First-principles data

chalcopyrite MgSnAs2 (space group I-42d, No. 122)
functional: hybrid DFT (HSE06)
calculated bandgap: 1.27 eV

Ti4LiCu (space group Cmmm, No. 65), in the unit cell of Zr4LiCu
functional: PET-OMat-S (machine-learned potential)
minimum optical phonon frequency ω_min at the Γ point (imaginary modes negative): 28.78 cm⁻¹

La2PdZnAs2O2 (space group P-4m2, No. 115), (110) plane strained biaxially by +2.4%, remaining dimensions unchanged
functional: DFT (PBEsol)
remark: without LO-TO splitting
highest-frequency Γ mode without LO–TO splitting: 415 cm⁻¹

HfNi6Ga (space group P4/mmm, No. 123)
functional: DFT (LDA)
N(E) within ~0.2 eV of EF: 0.720 states/eV per atom

TaPtCuZn (space group F-43m, No. 216)
functional: GAM
N(E) within ~0.2 eV of EF: 0.321 states/eV per atom
average vF: 2.701 10⁵ m/s

Ga (space group Cmcm, No. 63), at 9 GPa
functional: PET-OMat-S (machine-learned potential)
remark: doubtful: it relaxed to a cell whose proportions differ from the given one's by over 8%; without LO-TO splitting
highest-frequency Γ mode without LO–TO splitting: 218 cm⁻¹
lab value: Ga (Cmce) at ambient pressure: highest zone-centre phonon 246 cm⁻¹ (Raman scattering)

SnSiO4 (space group P-421m)
functional: DFT (r2SCAN)
minimum optical phonon frequency ω_min at the Γ point (imaginary modes negative): 160.3 cm⁻¹

rhombohedral BaTiO3 (space group R3m, No. 160), -1.6% isotropic strain within the (11-20) plane
functional: MACE-MPA-0 (machine-learned potential)
strain-induced change in total energy: 5.387 meV/atom
mean biaxial stress (tension positive): -4.195 GPa

ordered Cd0.75Zn0.25Te0.75S0.25 (space group Pmm2, No. 25), ε_[001] = -1%, uniaxial
functional: DFT (PBEsol)
minimum optical phonon frequency ω_min at the Γ point (imaginary modes negative): 29.74 cm⁻¹

Pt5In (space group P-62m)
functional: DFT (PBEsol)
phonon contribution to the basal-plane electrical resistivity at 300 K: 20.13 μΩ cm
ρc (phonon-limited, 300 K): 28.12 μΩ cm
electron-phonon coupling constant λ: 0.448
conduction-electron mean free path at 300 K: 5.620 nm

BeCa3O4 (space group I-42m, No. 121)
functional: AFQMC
cohesive energy Ec: 5.338 eV per atom

SrAuAs (space group Cmcm, No. 63)
functional: PET-OMat-S (machine-learned potential)
atomic volume: 26.9 Å³/atom

MgInSc2Ni (space group Cmcm, No. 63)
functional: MACE-MPA-0 (machine-learned potential)
ΔEf: -0.34 eV per atom

MnNi3Ga2 (space group P-3m1), +0.75% biaxial strain in the (0001) plane
functional: HSEsol
remark: doubtful
atomic volume: 12.1 Å³/atom

Mo3SSe4Te (space group Cm, No. 8), -3.6% isotropic strain within the (100) plane
functional: rVV10
minimum optical phonon frequency ω_min at the Γ point (imaginary modes negative): 80.70 cm⁻¹

GeSb2S2Te2 (space group R3m, No. 160), +2.4% shear, axes [11-20] and [0001]
functional: r2SCAN+rVV10
⟨dNN⟩: 2.801 Å
smallest first-neighbour distance of sulfur: 2.680 Å
longest S–X distance (X = first-shell neighbor): 2.912 Å